Calculated properties

When β-cristobalite-type GeO2 [I-42d] is calculated with PBEsol (remark: doubtful: two programs disagree under PBEsol), the c-axis lattice thermal conductivity at 300 K is 7.502 W/m-K. In experiments on GeO2 (P42/mnm), the thermal conductivity is 52.9 W/(m K) (film, 1100 nm, along c, 300 K, time-domain thermoreflectance).
When Zn2Mg2S3Se [R3m] is calculated with PBEsol (remark: doubtful), the c-axis lattice thermal conductivity at 300 K is 5.979 W/m-K.
When Al2B3N5 [R3m] is calculated with r²SCAN (remark: doubtful), the c-axis lattice thermal conductivity at 300 K is 41.99 W/m-K.
When Al4InP4Sb [R3m] is calculated with r²SCAN (remark: doubtful: the differences between the cells may be largely numerical noise or rounding), the c-axis lattice thermal conductivity at 300 K is 17.08 W/m-K.
When Cd7Se5Te2 [R3m] is calculated with PBEsol (remark: doubtful), the c-axis lattice thermal conductivity at 300 K is 3.990 W/m-K.
When 3R-WS2 (+1.2% uniaxial strain along [1-100]) is calculated with rev-vdW-DF2 (remark: doubtful: the differences between the cells may be largely numerical noise or rounding), the c-axis lattice thermal conductivity at 300 K is 2.945 W/m-K. As measured, unstrained WS2 (P63/mmc) has a thermal conductivity of 2.9 W/(m K) (along c, 295 K, frequency-domain thermoreflectance).